DFT results

1. Ga2TeSe (P-6m2), -2% biaxial strain in the (0001) plane: PBE+D3(BJ) directional harmonic mean hole mass ⟨1/m<sub>h</sub>*⟩⁻¹ 0.215 mₑ, elastic strain energy 7.215 meV per atom, mean biaxial stress (tension positive) -2.087 GPa
2. Ni2MgSn (Fm-3m): MACE-MPA-0 (machine-learned potential) volume 14.6 A^3/atom; vs measured: volume = 14.17 Å³/atom (diffraction)
3. ordered In<sub>0.8</sub>Al<sub>0.2</sub>As (Cm), +3% uniaxial strain parallel to [010]: r²SCANh calculated band gap 0.86 eV
4. InBN2 (P3m1): SevenNet-l3i5 (machine-learned potential) volume 10.8 A^3/atom
5. Nb2TiN3 (P2/m): PET-OMat-S (machine-learned potential) E<sub>f</sub> -1.20 eV per atom
6. Ba2EuInP3 (Pnma): PBE+U magnetization M 1.00 Bohr magnetons per atom
7. BaMnAs (P2<sub>1</sub>2<sub>1</sub>2<sub>1</sub>): PBE lattice parameter a 6.195 angstrom, cell length b 6.830 angstrom, c 7.513 angstrom
8. ZrNiP (P-62m): SevenNet-l3i5 (machine-learned potential) elastic stiffness coefficient c<sub>44</sub> 75.11 GPa, Poisson's ratio ν<sub>H</sub> in the Hill approximation 0.378, polycrystalline longitudinal sound velocity 5.870 km/s, transverse acoustic velocity v<sub>T</sub> in polycrystalline form 2.603 km/s, Debye temperature (elastic) 358.9 K
9. RbVMnO<sub>6</sub> (Imma): r²SCAN D(E) averaged from about 0.4 eV below to about 0.4 eV above E<sub>F</sub> 0.443 states/eV per atom, spin polarization ratio near the Fermi energy 92.17 %, maximum site-projected spin moment 1.501 Bohr magnetons
10. Mo<sub>3</sub>InSe<sub>3</sub> (P6<sub>3</sub>/m): PBE (remark: doubtful: it includes the strain energy of another functional's geometry) E<sub>f</sub> -0.40 eV per atom
11. Sn3Ge (C2/m), -0.75% uniaxial strain along [100]: GFN1-xTB (tight binding) (remark: doubtful: it relaxed to a cell whose proportions differ from the given one's by over 8%) volume 21.3 A^3/atom
12. iron platinum (FePt) (Pm-3m): MACE-MPA-0 (machine-learned potential) (remark: not the ground state) volume 14.5 A^3/atom; vs measured: FePt (P4/mmm): volume = 13.70 Å³/atom (diffraction)
13. half-Heusler HfPtGe: LDA CBM effective mass 0.21 mₑ
14. LaPrZn6Si4 (P6/mmm), -2.4% biaxial strain in the (0001) plane: PET-OMat-S (machine-learned potential) volume 18.0 A^3/atom
15. Ag<sub>5</sub>CuBi<sub>2</sub> (Pmm2): r²SCAN D(E) averaged from about 0.2 eV below to about 0.2 eV above E<sub>F</sub> 0.333 states/eV per atom
16. lithium niobate (LiNbO<sub>3</sub>) (C2/m): PBE volume 12.5 A^3/atom; vs measured: LiNbO3 (R3c): volume = 10.62 Å³/atom (293 K, diffraction)